DFT results

crystal; space group; system; method; remark; result; experimental value
KAgRuCl6; P312; -; MACE-MPA-0 (machine-learned potential); -; ΔE_f -1.0 eV/atom; -
Sr2TeSe2; I4/mmm; at 1 GPa; HSE; -; volume 30 Å^3/atom; -
Sc2S2Te; Immm; (001)-plane biaxial strain: -1.5%; HSE; -; CBM effective mass 0.62 m_0; -
LaYO3; R-3; at 6 GPa; AM05; -; volume 15 Å^3/atom; -
K2HgSe2; C2/m; -; GW (G0W0 from HSE06); -; calculated energy band gap 3.7 eV; -
C3H7NO2; P-1; at 1 GPa; r2SCAN+D3(BJ)-ATM; -; CBM effective mass 2.59 m_0; -
Ge6SnSe8; R-3; sheared by +1.2% between the [1-100] and [0001] axes; rev-vdW-DF2; doubtful: the gap is so narrow that the bands may be inverted; directionally averaged hole effective mass (harmonic mean) 1.028 m_0; -
trippkeite (CuAs2O4); -; -; DFT-LDA; -; maximum site-projected spin moment 0.000 μ_B; -
CdZn5Se4Te2; P31m; -; r²SCAN; -; CBM effective mass 0.12 m_0; -
AsAl3N2P2; P3m1; -; HSE; doubtful: it includes the strain energy of another functional's geometry; ΔE_f -0.5 eV/atom; -
SnF4; C2/c; -; r2SCAN+D3(BJ); -; "mass density 5.918 g cm⁻³; mean NN distance 2.014 Å; length of lattice vector a 6.583 Å; lattice parameter b 4.868 Å; lattice constant c 6.835 Å; β (conventional cell) 93.82 °"; SnF4 (I4/mmm): density 4.975 g/cm³
ZrTa5C3Ge3; P3m1; -; r²SCAN; -; calculated energy band gap 0.0 eV; -
KLiZn3O4; Cm; (001)-plane biaxial strain: +0.5%; r²SCAN; -; CBM effective mass 0.32 m_0; -
CaLa2Se3; P-3m1; -; r²SCAN; -; density of electronic states g(E) within roughly 0.2 eV on either side of the Fermi level 0.407 states/eV per atom; -
K2PbMnV2O8; P-3m1; -; PET-OMat-S (machine-learned potential); -; bulk modulus B_0 64 GPa; -
UNi2P2; P4/nmm; -; DFT-LDA; -; "density of electronic states g(E) within roughly 0.2 eV on either side of the Fermi level 1.623 states/eV per atom; spin polarization near E_F 62.40 %; maximum site-projected spin moment 1.502 μ_B"; -
H4CrNBr3; P63; -; r²SCAN; -; volume 17 Å^3/atom; -
FrKGaAgCl6; F-43m; -; HSE; -; calculated energy band gap 2.5 eV; -
TiAg5; P4/mmm; -; TM; -; "density of electronic states g(E) within roughly 0.2 eV on either side of the Fermi level 0.558 states/eV per atom; spin polarization near E_F 5.22 %; maximum site-projected spin moment 0.793 μ_B"; -
MgHg2Be2S5; I-4m2; -; PET-OMat-S (machine-learned potential); -; "G_VRH 25.79 GPa; Young's modulus E in the Hill approximation 68.25 GPa; C11 102.5 GPa; C12 31.44 GPa; C13 53.85 GPa; C33 100.0 GPa"; -
Rh3Ir; P63/mmc; -; GGA-PBEsol; doubtful; density of electronic states g(E) within roughly 0.2 eV on either side of the Fermi level 1.479 states/eV per atom; -
Xe; Fm-3m; at 8 GPa; DSH; -; calculated energy band gap 8.2 eV; Xe (solid, Fm-3m) at ambient pressure: band gap 9.27 eV
MgPb3Sn2Se6; P3m1; uniaxially strained by +2% along [11-20]; HSE; -; calculated direct band gap 0.389 eV; -
ScTe; P63/mmc; (0001)-plane biaxial strain: +2%; DFT-LDA; -; volume 24 Å^3/atom; unstrained ScTe (P63/mmc): volume 24.71 Å³/atom (293 K, diffraction)